Computed values

## ZnHgS2 in Pmn21, +0.75% biaxial strain in the (001) plane
r2SCAN results
remark: without LO-TO splitting
highest-frequency Γ mode without LO–TO splitting: 321 cm^-1

## hexagonal Ca2Cu2AsSb in P-6m2, hexagonal, (10-10) plane strained biaxially by -1.2%
HSE06 results
volume per atom: 21.5 Å³/atom

## Hg2Zn3S2Te3 in Imm2, +1% uniaxial strain along [100]
r2SCAN results
volume per atom: 27.3 Å³/atom

## monoclinic GaAlS2Se in Cm, monoclinic, (100) plane strained biaxially by +0.5%
SG4 results
remark: without LO-TO splitting
highest-frequency Γ mode without LO–TO splitting: 488 cm^-1

## monoclinic Ag3SbS2Te2 in C2, monoclinic
PET-OMAD-S (machine-learned potential) results
bulk modulus K: 46 GPa

## tetragonal ordered Al0.8Ga0.2 in I4/m, tetragonal
MACE-MPA-0 (machine-learned potential) results
lowest optical-branch frequency at the BZ center (negative for an imaginary mode): 127.5 cm^-1

## orthorhombic InAlBAs3 in Pmn21, orthorhombic
HSE06 results
remark: doubtful: it includes the strain energy of another functional's geometry
heat of formation: -0.18 eV/atom

## hexagonal Ti2AlO in P63/mmc, hexagonal
MACE-MPA-0 (machine-learned potential) results
remark: without LO-TO splitting
highest-frequency Γ mode without LO–TO splitting: 412 cm^-1

## orthorhombic Zr2MgIn in Pmmm, orthorhombic
PBEsol results
bulk modulus K: 88 GPa

## rhombohedral Li2CdPbBr6 in R3, rhombohedral
r2SCAN results
remark: without LO-TO splitting
highest-frequency Γ mode without LO–TO splitting: 226 cm^-1

## Zn3Pb2SiP6 in C2
PET-OMat-S (machine-learned potential) results
bulk modulus K: 64 GPa

## tetragonal Hg5AuCu2 in I4/mmm, tetragonal
PBEsol results
remark: doubtful: the cell and its end members may not have kept one structure
formation energy referenced to the Pm-3m phases of Au3Cu and Hg3Cu: 3.446 meV/atom

## tetragonal TiWIr6 in P4/mmm, tetragonal
mBEEF results
electronic density of states near the Fermi level (within about 0.2 eV): 0.330 states/eV per atom

## trigonal ZrV2S4Se2 in P-3m1, trigonal, (0001) plane strained biaxially by -2.25%
rVV10+SOC results
total magnetic moment per atom: 0.22 μ_B/atom

## tetragonal ScAl2N3 in I-4m2, tetragonal, +2% [001] uniaxial strain
PBEsol on HSE06 bands+SOC results
direction-averaged μ_e at 300 K: 451.2 cm²/Vs
electron mobility along the stress direction at 300 K: 416.1 cm²/Vs
mean transverse electron mobility (⊥ to the loading axis, 300 K): 468.8 cm²/Vs
isotropically averaged hole mobility (T = 300 K): 43.31 cm²/Vs
μ_p (∥ stress, 300 K): 48.68 cm²/Vs
average hole mobility perpendicular to the stress at 300 K: 40.63 cm²/Vs

## hexagonal WSi2, (10-10) plane strained biaxially by -1%
HSE06 results
theoretical E_g: 0.34 eV
experimental value: WSi2 (hexagonal, P6222): band gap 0.4 eV (film, thermal gap from intrinsic region above 800 K, metastable phase, sheet resistivity vs temperature)

## tetragonal MgZr2Rh in P4mm, tetragonal, under 6 GPa
r2SCAN results
electronic density of states near the Fermi level (within about 0.2 eV): 0.438 states/eV per atom
average Fermi velocity: 4.376 10⁵ m/s

## monoclinic In2BiSbSe4 in P2/m, monoclinic, (001) plane strained biaxially by +0.8%
PET-OMAD-S (machine-learned potential) results
remark: without LO-TO splitting
highest-frequency Γ mode without LO–TO splitting: 147 cm^-1

## monoclinic ScTeSe in Cm, monoclinic
PET-MAD-S 1.6 (machine-learned potential) results
bulk modulus K: 51 GPa

## monoclinic Co2NiSn3 in C2/m, monoclinic
PBEsol results
average distance from the Sn site to its first coordination shell: 2.899 Å

## AgCu5 in P4/mmm, at 5 GPa
HSE06 results
electronic density of states near the Fermi level (within about 0.2 eV): 0.228 states/eV per atom

## orthorhombic CsRbPb2I6 in Pmn21, orthorhombic
HSE06 results
remark: doubtful: it includes the strain energy of another functional's geometry
formation energy referenced to the Pnma phases of CsPbI3 and RbPbI3: -0.279 meV/atom

## Cu2ZnGeTe4 in I-4, +1% biaxial strain in the (110) plane
PBEsol results
lowest optical-branch frequency at the BZ center (negative for an imaginary mode): 54.38 cm^-1

## cubic CsCdCl3, (001) plane strained biaxially by +4.5%
SevenNet-0+D3(BJ) (machine-learned potential) results
elastic strain energy: 20.15 meV/atom
mean biaxial stress (tension positive): 2.250 GPa

## rhombohedral MgCdZn3S5 in R3m, rhombohedral
DSH results
theoretical E_g: 3.44 eV

## ZrPd in Cmcm
PET-OMAD-S (machine-learned potential) results
G_H: 32.91 GPa
modulus of elasticity (Hill average): 91.29 GPa
Poisson's ratio (Voigt–Reuss–Hill average): 0.387
longitudinal sound speed in the polycrystalline material: 4.484 km s⁻¹
polycrystalline shear wave velocity: 1.926 km s⁻¹
elastic Debye temperature θ_D: 245.0 K

## CuO in F-43m, -2.4% uniaxial strain along [110]
MS-B86bl results
volume per atom: 11.4 Å³/atom
experimental value: unstrained CuO (C2/c): volume 10.13 Å³/atom (diffraction)

## orthorhombic WMo2Pt in Ama2, orthorhombic
OFR2 results
electronic density of states near the Fermi level (within about 0.2 eV): 0.936 states/eV per atom

## tetragonal Al3As2Sb in I-4m2, tetragonal, under 4 GPa
PBEsol results
volume per atom: 23.6 Å³/atom

## L12 PdCu3
LDA results
heat of formation: -0.09 eV/atom

## MgGa2SnN4 in I-42m
vdW-DF-cx results
m_e*: 0.14 mₑ

## orthorhombic NiRhAl3 in Cmcm, orthorhombic
LDA results
remark: doubtful: it includes the strain energy of another functional's geometry
formation energy referenced to the I4/mmm phases of Ni2Al3 and Rh2Al3: 15.48 meV/atom